We ran GGA-PBEsol on Pd<sub>6</sub>Cu<sub>2</sub>B (Fm-3m, #225) (lattice fixed to that of Pd<sub>6</sub>Ag<sub>2</sub>B) and found that its bulk modulus is 132 GPa.
When In (I4/mmm, #139) (+1% strain applied along the [001] axis) is calculated with GGA-PBEsol (remark: doubtful: the k-mesh, or the interpolation on it, may be too coarse), the energy relative to the unstrained structure is 0.420 meV per atom and the σ<sub>uniaxial</sub> (tensile > 0) is 0.481 GPa.
When BaVO<sub>3</sub> (P2<sub>1</sub>/m, #11) (lattice fixed to that of SrVO<sub>3</sub>) is calculated with AM05+U, the computed band-gap energy is 1.16 eV.
We ran HISS on C4H8N2S2 (C2/c) (at 2 GPa) (remark: doubtful) and found that its hole effective mass m<sub>h</sub>* harmonically averaged over directions is 3.677 m0.
We ran HSE on InSn<sub>3</sub> (I-42d, #122) (remark: doubtful: it includes the strain energy of another functional's geometry) and found that its heat of formation is 0.09 eV per atom.
When CO<sub>2</sub> (P4<sub>2</sub>/mnm, #136) (under 4 GPa pressure) is calculated with BEEF-vdW, the mean atomic volume is 12.8 Å³/atom. In the lab, CO2 (Pa-3) at ambient pressure shows a volume of 14.82 Å³/atom (150 K, diffraction).
We ran MACE-MPA-0 (machine-learned potential) on Ta2Co2GeSi (Pmc21) (remark: without LO-TO splitting) and found that its highest-frequency Γ mode without LO–TO splitting is 430 cm-1.
When MgSn<sub>2</sub>Se<sub>2</sub>Te (Fmm2, #42) is calculated with r²SCAN, the hole effective mass m<sub>h</sub>* harmonically averaged over directions is 0.154 m0.
We ran SevenNet-l3i5 (machine-learned potential) on RbYIn<sub>2</sub>I<sub>6</sub> (R3, #146) (remark: doubtful: it relaxed to a cell whose proportions differ from the given one's by over 8%) and found that its mean atomic volume is 55.5 Å³/atom.
We ran HSE on Zn<sub>3</sub>S<sub>2</sub>Se (P6<sub>3</sub>mc, #186) (under 2 GPa pressure) and found that its energy at which optical absorption first reaches 10 per micrometre is 4.478 eV, its spectral reflectance at 589 nm is 17.36 %, its optical constant n at 589 nm is 2.428, its 589 nm extinction coefficient is 0.000, its optical constant n at 193 nm is 3.115 and its 193 nm extinction coefficient is 1.537.
We ran GFN1-xTB (tight binding) on Ti<sub>3</sub>TaC<sub>2</sub>N<sub>2</sub> (R-3m, #166) (biaxial ε<sub>∥</sub> = +0.75%, (10-10) plane) and found that its mean atomic volume is 9.2 Å³/atom.
We ran HSEsol on Li<sub>3</sub>TaSe<sub>4</sub> (I-42m, #121) and found that its computed smallest valence-to-conduction band gap at the same k-point is 3.362 eV.
We ran r²SCAN on NaRhS2 (R3m) and found that its computed smallest valence-to-conduction band gap at the same k-point is 1.221 eV.
We ran revTPSS on Ga<sub>5</sub>NP<sub>2</sub>As<sub>2</sub> (R3m, #160) (lattice fixed to that of Al<sub>5</sub>NP<sub>2</sub>As<sub>2</sub>) and found that its computed band-gap energy is 0.00 eV.
We ran GGA-PBEsol on CrV<sub>2</sub>ZnN (P4/mmm, #123) and found that its mass density is 6.814 g/cm³, its mean nearest-neighbour distance is 2.068 angstrom, its lattice parameter along the a axis is 3.899 angstrom, its unit-cell parameter c is 3.739 angstrom and its average distance from the V site to its 2 nearest neighbors is 1.950 angstrom.
We ran GW (G₀W₀@r2SCAN) on Mg2ZnSe2Te (I-4m2) and found that its computed band-gap energy is 3.19 eV.